Crystal & Space group & Case & Theory & Remark & Result & measured \\
\hline
PtPdSe$_{4}$ & P2$_{1}$/c & (001) plane strained biaxially by +4.5%, remaining dimensions unchanged & rVV10 & without LO-TO splitting & top optical phonon 214 cm⁻¹ & - \\
Mn3Pt2 & P4/mmm & +1% uniaxial strain along [100] & PET-OMat-S (machine-learned potential) & not the ground state & energy relative to the unstrained cell 0.501 meV/atom; uniaxial stress, positive in tension 1.114 GPa & - \\
Ti2MoSi6 & C222 & - & r²SCAN & - & resistivity at 300 K 17.2 μΩ cm & - \\
Ag$_{2}$PtCuAl$_{2}$ & C2 & cell parameters taken from Ir$_{2}$PtCuAl$_{2}$ & PBEsol & - & electron-phonon coupling constant λ 0.254; electrons' mean free path at 300 K 15.79 nm & - \\
beta-arsenic tritelluride & - & -1.6% biaxial strain parallel to (0001) & r2SCAN+rVV10 & - & volume 27.9 Å³ per atom & unstrained As2Te3 (C2/m): volume 28.35 Å³/atom (300 K, diffraction) \\
Cd$_{5}$Se$_{3}$Te$_{2}$ & R3m & uniaxial strain ε = +1.5% along [0001] & r²SCAN & - & lowest optical phonon at the zone centre (negative if imaginary) 21.48 cm⁻¹ & - \\
Mg3SnS4 & P4/mmm & - & HSE06 & - & volume 19.6 Å³ per atom & - \\
ZrMo5 & Cmmm & - & HISS & doubtful: the k-mesh, or the interpolation on it, may be too coarse & density of states within about 0.2 eV of the Fermi level 0.370 states/eV per atom & - \\
MgCd$_{4}$S$_{2}$Se$_{3}$ & R3m & under uniaxial strain of -4.5% in the [0001] direction, other dimensions fixed & r²SCAN & - & mean distance to the nearest neighbour 2.535 Å; shortest distance from Mg to its first shell of neighbours 2.500 Å; longest distance from Mg to its first shell of neighbours 2.520 Å & - \\
HfCu$_{2}$Zn & P4/mmm & - & PBEsol & doubtful & mean Fermi velocity 4.040 10⁵ m/s & - \\
ScTi$_{5}$W$_{2}$Zn$_{4}$ & I4/mmm & - & r²SCAN & - & density of states within about 0.4 eV of the Fermi level 0.792 states/eV per atom; spin polarisation near the Fermi level -3.67 %; largest spin moment on one atom 1.054 μB & - \\
Ga$_{7}$NP$_{3}$Sb$_{3}$ & R3m & cell parameters taken from Ga$_{7}$NP$_{3}$As$_{3}$ & r²SCAN & - & density of states within about 0.4 eV of the Fermi level 0.104 states/eV per atom & - \\
YTiSe & P4/nmm & - & PBEsol & - & volume 21.7 Å³ per atom & - \\
Ga$_{5}$P$_{4}$As & I$\bar{4}$ & - & GFN1-xTB (tight binding) & - & shear modulus (Hill average) 36.91 GPa; Young's modulus (Hill average) 93.50 GPa; elastic constant C11 108.7 GPa; elastic constant C12 42.01 GPa; elastic constant C13 49.43 GPa; elastic constant C33 101.2 GPa & - \\
strontium aluminum niobate & I4/m & - & SevenNet-l3i5 (machine-learned potential) & doubtful; without LO-TO splitting & top optical phonon 815 cm⁻¹ & - \\
ZnAlAsSe & R3m & -0.5% biaxial strain parallel to (0001) & GW (G₀W₀@r2SCAN) & - & calculated smallest direct gap 2.706 eV & - \\
AlGaTe$_{3}$ & Cc & +2% biaxial strain parallel to (100) & PBEsol & - & calculated band gap 0.41 eV & - \\
Ta$_{2}$WMoN$_{4}$ & Amm2 & - & LAK & - & density of states within about 0.2 eV of the Fermi level 0.389 states/eV per atom & - \\
NbCuRhAl & P4mm & - & PBEsol & - & resistivity times mean free path, ρλ (mean over directions) 10.06 10⁻¹⁶ Ω m²; resistivity times mean free path, ρλ (in the basal plane) 8.320 10⁻¹⁶ Ω m²; resistivity times mean free path, ρλ (along c) 17.32 10⁻¹⁶ Ω m²; Poisson's ratio (Hill average) 0.290; longitudinal speed of sound in a polycrystal 6.069 km/s; transverse speed of sound in a polycrystal 3.301 km/s & - \\
K$_{5}$LiO$_{2}$Po & P4/mmm & - & PET-MAD-S 1.6 (machine-learned potential) & - & lowest optical phonon at the zone centre (negative if imaginary) 71.54 cm⁻¹ & - \\
Ge6S2SeTe3 & C2/m & - & PBEsol & - & bulk modulus 62 GPa & - \\
HfTaWMo & Pm & cell parameters taken from TiTaWMo & r²SCAN & - & resistivity at 300 K 14.9 μΩ cm & - \\
Rb$_{4}$RuO$_{4}$ & C2/m & - & PBEsol & - & net moment 0.22 μB per atom & - \\
Li3NbO4 & I4/mmm & at 1.5 GPa & GW (G₀W₀@PBEsol) & - & calculated smallest direct gap 2.860 eV & - \\